DFT results

DFT-HSE06 predicts that BaFe$_{2}$PAs in #107 has a cell volume per atom of 18.2 A^3/atom.
PET-OMAD-S (machine-learned potential) gives LiRhSe2 in R-3m a cell volume per atom of 17.7 A^3/atom.
DFT-PBEsol gives Au$_{2}$Cu$_{2}$SnSb in #107 (+2% isotropic strain within the (001) plane) a cell volume per atom of 18.3 A^3/atom.
DFT-PBEsol predicts that Co$_{2}$HfGa in #123 (-3% isotropic strain within the (001) plane) has a cell volume per atom of 12.9 A^3/atom.
PET-MAD-S 1.6 (machine-learned potential) predicts that Lu$_{3}$InS in #221 has a cell volume per atom of 24.9 A^3/atom.
As measured, SbTeI (C2/m) has a volume of 34.63 Å³/atom (diffraction). r2SCAN+D4 predicts that SbTeI in P3m1 has a cell volume per atom of 36.8 A^3/atom.
r2SCAN+rVV10 gives Nb$_{6}$InSn in #200 a cell volume per atom of 18.5 A^3/atom.
MS2 predicts that SrMg$_{2}$ZnGa in #107 has a cell volume per atom of 24.0 A^3/atom.
DFT-HSE06 predicts that Nb3Si2 in P4/mbm has a cell volume per atom of 15.7 A^3/atom.
MS2 predicts that LiZrIrSn in #216 has a cell volume per atom of 16.6 A^3/atom.
In the lab, Ca2Ta2O7 (Fd-3m) shows a volume of 12.67 Å³/atom (diffraction). B3LYP+SOC gives pyrochlore calcium pyrotantalate a cell volume per atom of 13.2 A^3/atom.
DFT-HSE06 gives GaAl3As4 in P2/m a cell volume per atom of 18.3 A^3/atom.
DFT-HSE06 predicts that Pb$_{7}$Sn$_{3}$ in #12 has a cell volume per atom of 29.9 A^3/atom.
GFN1-xTB (tight binding) predicts that ordered Ga$_{0.5}$Al$_{0.5}$P in #160 (at p = 1.5 GPa) has a cell volume per atom of 21.4 A^3/atom.
DFT-HSE06 gives La$_{2}$RuSe in #123 a cell volume per atom of 26.7 A^3/atom.
DFT-r2SCAN predicts that Hf$_{2}$ZrMoC$_{4}$ in #47 has a cell volume per atom of 12.0 A^3/atom.